MS1 gives Pb2 S1 Sn1 Te2 (No. 15) (remark: doubtful: it includes the strain energy of another functional's geometry) a heat of formation of -0.33 eV per atom.
Measurements on KNbO3 (orthorhombic perovskite, Amm2) find a formation enthalpy of -1336 kJ/mol (powder, 298 K, oxide melt solution calorimetry with thermochemical cycle). HSE06 predicts that rhombohedral KNbO3 has a heat of formation of -2.60 eV per atom.
r2SCAN-L gives Ag3AlS4 (Pc) (remark: doubtful: it includes the strain energy of another functional's geometry) a heat of formation of -0.39 eV per atom.
r2SCAN+rVV10 predicts that As1 Mg2 Ni3 (No. 166) (remark: doubtful: it includes the strain energy of another functional's geometry) has a heat of formation of -0.38 eV per atom.
OFR2 predicts that La1 Ru1 Zn4 (No. 216) has a heat of formation of -0.19 eV per atom.
HSE06 gives Al1 Co6 In5 (No. 65) (remark: doubtful: it includes the strain energy of another functional's geometry) a heat of formation of 0.04 eV per atom.
AM05 gives Al1 Cu1 Ga1 Y1 (No. 36) (remark: doubtful: it includes the strain energy of another functional's geometry) a heat of formation of -0.50 eV per atom.
PET-OMat-S (machine-learned potential) gives Co1 Fe10 Mn1 (No. 2) a heat of formation of 0.01 eV per atom.
r²SCAN gives As2 La2 S1 Sc4 (No. 8) a heat of formation of -1.16 eV per atom.
SevenNet-0 (machine-learned potential) predicts that Ba3Ga3Si2SbO14 (P321) has a heat of formation of -2.50 eV per atom.
PBEsol gives Cu1 Pd6 Sb2 (No. 189) a heat of formation of -0.31 eV per atom.
PET-OMat-S (machine-learned potential) predicts that CuAgPtNiAl4 (Pmmm) has a heat of formation of -0.45 eV per atom.
SevenNet-0 (machine-learned potential) predicts that Be1 Ca1 H1 N1 (No. 156) has a heat of formation of -0.69 eV per atom.
rev-vdW-DF2 predicts that S3 Se1 W2 (No. 156) has a heat of formation of -0.85 eV per atom.
PBEsol predicts that Cu2HgPbS2Te2 (Fmm2) has a heat of formation of -0.13 eV per atom.
rVV10 predicts that LaScH2ClI3 (P3m1) has a heat of formation of -1.48 eV per atom.
PBEsol gives Li2C2N2SeS (P1) (P1 order with 67% unlike pairs) a heat of formation of -0.28 eV per atom.
rVV10 gives Br5 I1 Ti2 (No. 38) a heat of formation of -1.46 eV per atom.
AM05 predicts that Al7 Cu2 Pt5 (No. 65) (remark: doubtful: it includes the strain energy of another functional's geometry) has a heat of formation of -0.76 eV per atom.
PBEsol predicts that Ge1 Si4 Sn1 (No. 164) has a heat of formation of 0.09 eV per atom.
PET-OMat-S+D3(BJ) (machine-learned potential) gives Al1 Cl6 Y1 (No. 5) a heat of formation of -2.20 eV per atom.
SCAN predicts that MgGeF6 (P-31c) (remark: doubtful: it includes the strain energy of another functional's geometry) has a heat of formation of -3.13 eV per atom.
r²SCAN gives Ag2 Cd1 Ge1 S3 Te1 (No. 1) a heat of formation of -0.36 eV per atom.
HSE06 gives Al2 Cu1 Rh1 (No. 123) a heat of formation of -0.79 eV per atom.